Computed values

When In₂Ni₃S₂ shandite is calculated with MACE-MPA-0 (machine-learned potential), the E_f is -0.4 eV/atom.
We ran PET-OMAD-S (machine-learned potential) on ordered In₀.₅Al₀.₅N (#166) (+2.25% shear, axes [11̄00] and [0001]) and found that its elastic strain energy is 1.961 meV per atom and its shear stress component is 2.693 GPa.
When PbS₂Zn (#115) (in the unit cell of CdZnS₂) is calculated with r²SCAN, the theoretical direct band gap is 1.786 eV.
We ran GGA-PBEsol on L12 Ag₃In and found that its lattice parameter a is 4.140 Å, its volumetric mass density is 10.26 g cm⁻³, its mean nearest-neighbour distance is 2.927 Å, its distance from silver to the closest atom in its first coordination shell is 2.927 Å and its first-shell Ag bond distance (max.) is 2.927 Å. Experimentally, it has a = 4.144 Å (diffraction).
When rock-salt sodium bromide is calculated with GGA-PBEsol, the lattice parameter a is 5.935 Å, the volumetric mass density is 3.270 g cm⁻³, the mean nearest-neighbour distance is 2.967 Å and the average distance from Na to its 6 nearest neighbors is 2.967 Å. As measured, it has a = 5.96 Å (cubic, single crystal) and a density of 3.203 g/cm³ (cubic, 298 K).
When hexagonal close-packed rhenium is calculated with GGA-PBEsol, the C13 is 243.8 GPa, the C33 is 713.2 GPa, the C44 is 171.1 GPa, the polycrystalline Poisson's ratio ν (Hill average) is 0.301, the longitudinal sound velocity v_l (polycrystalline) is 5.520 km s⁻¹ and the transverse wave speed c_T in a polycrystalline solid is 2.947 km s⁻¹. Experiment gives Re (P63/mmc) a C13 of 195.9 GPa (hexagonal, single crystal, 293 K, ultrasonic), a C33 of 683.5 GPa (hexagonal, single crystal, 298 K), a C44 of 161 GPa (hexagonal, single crystal, 298 K), a Poisson's ratio of 0.26 (hexagonal, polycrystal, derived from measured elastic moduli), a longitudinal speed of sound of 5.3 km/s and a transverse speed of sound of 2930 m/s (hcp).
We ran GGA-PBE on wurtzite magnesium selenide and found that its conduction-band effective mass is 0.20 m₀.
When CdK₄Sb₂ (#166) is calculated with LDA (remark: doubtful: it includes the strain energy of another functional's geometry), the E_f is -0.4 eV/atom.
When rock-salt lead sulfide is calculated with GGA-PBEsol, the lattice thermal conductivity (κ_xx + κ_yy + κ_zz)/3 at 300 K is 2.100 W m-1 K-1 and the Tr(κ_L)/3 at 300 K with zero isotopic mass variance is 2.103 W m-1 K-1. When PbS (Fm-3m) is measured, the thermal conductivity is 2.3 W/(m K) (polycrystal, 295 K, laser flash).
We ran MACE-MPA-0 (machine-learned potential) on shandite Ni₃S₂Sn₂ (-2.4% uniaxial deformation along [0001]) and found that its volume is 16 Å³/atom. Experimentally, unstrained Ni3S2Sn2 (R-3m) has a volume of 16.19 Å³/atom (diffraction).
We ran PET-MAD-S 1.6 (machine-learned potential) on As₂CaMg₂ (#164) (-0.75% biaxial strain parallel to (0001)) and found that its lattice thermal conductivity (κ_xx + κ_yy + κ_zz)/3 at 300 K is 7.112 W m-1 K-1, its κ_L (⊥ c, 300 K) is 7.790 W m-1 K-1, its lattice thermal conductivity parallel to c (300 K) is 5.755 W m-1 K-1 and its Tr(κ_L)/3 at 300 K with zero isotopic mass variance is 7.208 W m-1 K-1.
We ran GGA-PBE on rock-salt zirconium nitride (#225) (-2.25% (001) biaxial strain, out-of-plane dimension fixed) and found that its basal-plane ρλ is 6.377 10⁻¹⁶ Ω m², its c-axis resistivity–mean free path product is 6.647 10⁻¹⁶ Ω m², its elastic strain energy is 27.29 meV per atom and its average in-plane stress (tensile positive) is -16.69 GPa.
We ran LAK on YGa2 (P6/mmm) and found that its density of states within about 0.2 eV of the Fermi energy is 0.363 states/eV per atom and its ⟨v_F⟩ is 6.971 10⁵ m/s.
We ran MACE-MPA-0 (machine-learned potential) on NNbZr (#156) and found that its E_f is -1.0 eV/atom.
We ran GGA-PBE on CuPt₃ (#221) (in the unit cell of Au₃Cu) (remark: doubtful) and found that its density of states within about 0.2 eV of the Fermi energy is 1.081 states/eV per atom.
When AgIrMoRu (#156) is calculated with PET-MAD-S 1.6 (machine-learned potential), the isotropic shear modulus μ (Hill approximation) is 76.79 GPa, the Young's modulus E in the Hill approximation is 205.1 GPa, the C11 is 397.4 GPa, the C12 is 204.0 GPa, the C13 is 90.53 GPa and the C33 is 338.5 GPa.